DFT results

We ran optB88-vdW on InGa₂B₂As₅ (space group Imm2, no. 44) and found that its calculated VBM–CBM gap is 0.3 eV. When baddeleyite-type TiO2 (space group P21/c) is calculated with GW (G0W0@PBE), the calculated VBM–CBM gap is 3.6 eV. Experiment gives TiO2 (anatase, I41/amd) a band gap of 3.2 eV. We ran DFT (PBEsol) on YBiOS2 (space group Ima2) and found that its calculated VBM–CBM gap is 1.4 eV. We ran vdW-DF on Sr₂AgMg (space group Amm2, no. 38) and found that its calculated VBM–CBM gap is 0.0 eV. When Ti₄PdAg₃ (space group P4/mmm, no. 123) is calculated with AM05, the calculated VBM–CBM gap is 0.0 eV. When Cu₂AlGaO₄ (space group P3̄m1, no. 164) (SL with (m, n) = (1, 1)) is calculated with MN15, the calculated VBM–CBM gap is 5.3 eV. Experimentally, CuAl0.5Ga0.5O2 (alloy, R-3m) has a band gap of 2.84 eV (optical absorption). We ran MS2 on Pd2AgZn (space group Fm-3m) and found that its calculated VBM–CBM gap is 0.0 eV. We ran DD-RSH-CAM on BeAl2Te4 (space group I-4) and found that its calculated VBM–CBM gap is 2.6 eV. When ScV₃N₄ (space group Cmmm, no. 65) is calculated with DFT (PBEsol), the calculated VBM–CBM gap is 0.0 eV. When AuAg₃ (space group P6̄m2, no. 187) is calculated with hybrid DFT (HSE06), the calculated VBM–CBM gap is 0.0 eV. We ran TASK on Rb₂H₂S (space group C2/c, no. 15) and found that its calculated VBM–CBM gap is 5.5 eV. When antiperovskite Mg₃NBi is calculated with TM, the calculated VBM–CBM gap is 0.6 eV. When Ga₃P₂As (space group C2/m, no. 12) is calculated with hybrid DFT (HSE06), the calculated VBM–CBM gap is 1.2 eV. When MgHg₃Se₂Te₂ (space group Cmm2, no. 35) is calculated with hybrid DFT (HSE06), the calculated VBM–CBM gap is 0.6 eV. When Rb₂ZrI₆ (space group Fm3̄m, no. 225) is calculated with hybrid DFT (HSE06), the calculated VBM–CBM gap is 2.7 eV. When AcInTe2 (space group P21/m) is calculated with DFT (PBEsol), the calculated VBM–CBM gap is 1.2 eV. We ran hybrid DFT (HSE06) on LaInO₃ (space group P6₃/mmc, no. 194) (-3% uniaxial strain parallel to [112̄0]) and found that its calculated VBM–CBM gap is 3.7 eV. We ran evGW0@r²SCAN on Sr2Ti2SnO8 (space group C2/m) and found that its calculated VBM–CBM gap is 5.7 eV. We ran hybrid DFT (HSE06) on MgSO₄ (space group I4̄, no. 82) (+0.5% uniaxial strain parallel to [001]) and found that its calculated VBM–CBM gap is 7.4 eV. We ran DFT (LDA) on LaYO₄ (space group P1, no. 1) (ε_biax = +4.5% in the (010) plane) and found that its calculated VBM–CBM gap is 2.2 eV. When BaCa₃Se₄ (space group Pm3̄m, no. 221) is calculated with GW (G0W0@r²SCAN), the calculated VBM–CBM gap is 3.6 eV. We ran hybrid DFT (HSE06) on Sn₂HgO₂Cl₂ (space group C2/m, no. 12) and found that its calculated VBM–CBM gap is 2.8 eV. We ran hybrid DFT (HSE06) on SrCaIr2Fe2Ge4 (space group C222) and found that its calculated VBM–CBM gap is 0.0 eV. We ran DD-r²SCANH on ferroelectric LiNbO₃ and found that its calculated VBM–CBM gap is 5.7 eV. Measurements on LiNbO3 (R3c) find an optical gap of 3.8 eV (single crystal, approximate, absorption edge at 330 nm).